Computed values

KNa2PO3S (space group #8), (001) plane strained biaxially by -1.5% by LDA => theoretical E_gap 3.84 eV
CaMgSeS (space group #38), uniaxial strain ε = -2.4% along [010] by HSE06 => theoretical E_gap 3.61 eV
ScPt2Ga (space group #139) by HSE12s => theoretical E_gap 0.00 eV
ZrTiHf2O8 (space group #21) by r2SCANh => theoretical E_gap 4.34 eV
LaCu2HgSi (space group #107) by HSE06 => theoretical E_gap 0.00 eV
SrRu2BGe2 (space group #123) by HISS => theoretical E_gap 0.00 eV
In3GaS3Se3 (space group #146), (0001) plane strained biaxially by -2% by HSE12 => theoretical E_gap 0.71 eV
ordered HgSe0.2Te0.8 (space group #82) by PBEsol => theoretical E_gap 0.00 eV
ordered Ge0.3Si0.7 (space group #44) by HSE06 => theoretical E_gap 0.98 eV [experimental value: Ge0.3Si0.7 (alloy, amorphous): optical gap = 1.5 eV (film, hydrogenated amorphous alloy)]
orthorhombic MgGeN2 (space group #33) by rev-vdW-DF2 => theoretical E_gap 2.85 eV [experimental value: MgGeN2 (Pna21): band gap = 4.28 eV (film, optical transmittance)]
H5NCl2 (space group #44), at 4 GPa by LDA => theoretical E_gap 5.98 eV
Hf3Ni2Cu (space group P4/mmm) by HSE06 => theoretical E_gap 0.00 eV
calcite-type MgCO3, at 15 GPa by r2SCAN => theoretical E_gap 5.85 eV
TaTi3C4 (space group Cmmm) by LAK => theoretical E_gap 0.00 eV
Ag2ScF5 (space group #71), constrained to the Ag2AlF5 lattice by CAM-B3LYP => theoretical E_gap 6.54 eV
Cs2HgIBr3 (space group #71) by HSE06 => theoretical E_gap 1.37 eV
Mg2Zn2SSe3 (space group #156), uniaxial strain ε = -1% along [11-20] by LDA => theoretical E_gap 1.35 eV
Ba3Sn2S7 (space group #139) by TASK => theoretical E_gap 0.00 eV
La4Te2Se2H3F (space group #8) by LDA => theoretical E_gap 1.59 eV
HfTiSe2Te2 (space group #156) by optB88-vdW => theoretical E_gap 0.00 eV
SrMoO4 (space group #125) by DD-r2SCANH => theoretical E_gap 5.92 eV
RbH (space group #194), constrained to the CsH lattice by HSE06 => theoretical E_gap 3.74 eV [experimental value: unstrained RbH (Fm-3m): band gap = 4.91 eV (powder, optical transmission)]
Ti4AuInC2 (space group #187) by MS2 => theoretical E_gap 0.00 eV
BaTiNb2O8 (space group P-3m1), +3% uniaxial strain along [11-20], other dimensions held by HSE06 => theoretical E_gap 4.47 eV
Mo2CuC (space group #194) by HSE06 => theoretical E_gap 0.00 eV
Y2MnFe3Al4C2 (space group Fmmm) by LDA => theoretical E_gap 0.00 eV
MgAgAs-type TiPtGe by PBEsol+DMFT => theoretical E_gap 0.86 eV
BaSrMg4Cu4 (space group #65) by revTPSS => theoretical E_gap 0.00 eV
Sc2SiS (space group R-3m) by HSE06 => theoretical E_gap 0.00 eV
Cd2SeTe (space group I-42d) by HISS => theoretical E_gap 1.85 eV
Zn3Ru (space group P63/mmc) by LDA => theoretical E_gap 0.00 eV
Ba2Sb2O2Te3 (space group #12) by r2SCAN => theoretical E_gap 0.95 eV